formula, space group, case, functional, remark, result, measured
WPtPd, Imm2, -1.2% biaxial strain in the (001) plane, DFT (PBEsol), -, longest W–X distance (X = first-shell neighbor) 2.795 angstrom; out-of-plane strain ε⊥ for the (001) orientation 0.885 %, -
K2TaNbS6, "R3m, #160", at 4 GPa, r2SCAN meta-GGA, -, lattice parameter along the a axis 6.767 angstrom; unit-cell parameter c 16.83 angstrom; crystal density 4.064 g/cm^3; average nearest-neighbour interatomic distance 2.481 angstrom; average nearest-neighbor distance at the 2-coordinate S site 2.429 angstrom, -
SnSiS2Se2, -, two-dimensional structure, HSE06@PBE, -, computed min. direct gap 1.393 eV, -
ZrWTi2C4, R-3m, -3% biaxial strain in the (0001) plane, revPBE, -, mean density of states in a window of roughly ±0.2 eV centred on EF 0.246 states/eV per atom, -
cubic spinel ZnIn2O4, -, ε_biax = -0.5% in the (001) plane, HSE06@PBE, -, computed min. direct gap 2.662 eV, -
Al3As2Sb, P3m1, -, MACE-MPA-0 (machine-learned potential), -, minimum optical phonon frequency ω_min at the Γ point (imaginary modes negative) 55.24 1/cm, -
Al6Sb5Bi, "P-4m2, #115", -, DFT (PBEsol), doubtful: it includes the strain energy of another functional's geometry, enthalpy of formation -0.1 eV atom⁻¹, -
NbTi3O8, "C222, #21", ε_biax = -1% in the (001) plane, MACE-MPA-0 (machine-learned potential), -, volume 12 Å³/atom, -
Sb4SeTe5, "C2/m, #12", -, PBE+D3(BJ), -, lattice parameter along the a axis 19.93 angstrom; cell length b 4.229 angstrom; unit-cell parameter c 7.318 angstrom; crystal density 6.534 g/cm^3; average nearest-neighbour interatomic distance 3.006 angstrom; conventional-cell β 97.02 degrees, -
PbCdS2, "P3m1, #156", at 1 GPa, GLLB-SC, -, electron effective mass 0.46 m0, -
Cu2OF2, "C2/m, #12", -, SevenNet-0 (machine-learned potential), doubtful: it includes the strain energy of another functional's geometry, enthalpy of formation -1.1 eV atom⁻¹, -
B32 NaTl, -, ε_biax = +3% in the (110) plane, r2SCAN meta-GGA, -, mean density of states in a window of roughly ±0.2 eV centred on EF 0.366 states/eV per atom; mean magnitude of the group velocity on the Fermi surface 6.347 10⁵ m/s, -
C54-TiSi2, -, under uniaxial strain of +1.2% in the [010] direction, DFT (PBE), -, lattice parameter along the a axis 4.798 angstrom; cell length b 8.361 angstrom; unit-cell parameter c 8.560 angstrom; crystal density 4.024 g/cm^3; average nearest-neighbour interatomic distance 2.542 angstrom; smallest first-neighbour distance of silicon 2.534 angstrom, "TiSi2 (Fddd): a = 4.8, b = 8.27, c = 8.55 Å (quoted from Rosenkranz and Frommeyer, on the paper's own axes); unstrained TiSi2 (Fddd): density 4.07 g/cm³"
ZrN, P63/mmc, -1.5% biaxial strain in the (0001) plane, DFT (PBE), -, volume 12 Å³/atom, unstrained ZrN (Fm-3m): volume 11.99 Å³/atom (diffraction)
Sr2HfTaO6, "P4/mmm, #123", -, PET-OMat-S (machine-learned potential), -, volume 14 Å³/atom, -
TaWMo2Si8, "I-4m2, #119", ε_biax = +2% in the (001) plane, DFT (PBE), -, out-of-plane strain ε⊥ for the (001) orientation -0.726 %, -